DFT results

Calculations on NbO2 (space group Pbca) with vdW-DF3-opt2 yield a volume of 10.8 Å³ per atom. In the lab, NbO2 (I41/a) shows a volume of 11.59 Å³/atom (diffraction).
Calculations on In4GeS3 (space group I4/mmm) with r2SCAN yield a density of states within about 0.2 eV of the Fermi level of 0.254 states/eV per atom.
Calculations on TiRh (space group P4/mmm) (+1.5% [100]/[001] shear strain) with PBEsol yield a density of states within about 0.2 eV of the Fermi level of 1.233 states/eV per atom, a mean Fermi velocity of 3.511 10⁵ m/s, an energy relative to the unstrained cell of 0.500 meV/atom and a shear stress of 0.790 GPa.
With HSE06, we obtain for InNiGaF6 (space group P312) a bulk modulus of 38 GPa.
With HSE06, we obtain for NaCl-type CoN a density of states within about 0.4 eV of the Fermi level of 0.123 states/eV per atom.
Calculations on WMo3Se8 (space group P-6m2) with M06-SX yield a computed smallest direct gap of 1.987 eV.
Calculations on Mn2Fe3In3 (space group Pmmm) with PBEsol (remark: doubtful: it relaxed to a cell whose proportions differ from the given one's by over 8%) yield a volume of 14.6 Å³ per atom.
With MS-PBEl, we obtain for CrPd2Au6 (space group C2/m) a magnetic moment of 0.44 μB per atom.
Calculations on palmierite-type Ba3Nb2O8 (biaxially strained by -1% in the (0001) plane) with PBEsol yield a hole mass (harmonic mean over directions) of 1.456 m_e, an energy relative to the unstrained cell of 1.280 meV/atom and a mean in-plane stress, positive in tension of -0.991 GPa.
Calculations on B1 PbS (biaxially strained by +1% in the (110) plane) with AM05 yield a volume of 26.3 Å³ per atom. In experiments on unstrained PbS (Fm-3m), the volume is 25.91 Å³/atom (150 K, diffraction).
With PBEsol, we obtain for BaEr2CuO5 (space group Immm) a volume of 13.3 Å³ per atom. As measured, BaEr2CuO5 (Pnma) has a volume of 13.53 Å³/atom (diffraction).
Calculations on Bi2FeScO6 (space group P4/mmm) with PBEsol+SOC yield a largest orbital moment on one atom, in size of 0.094 μB.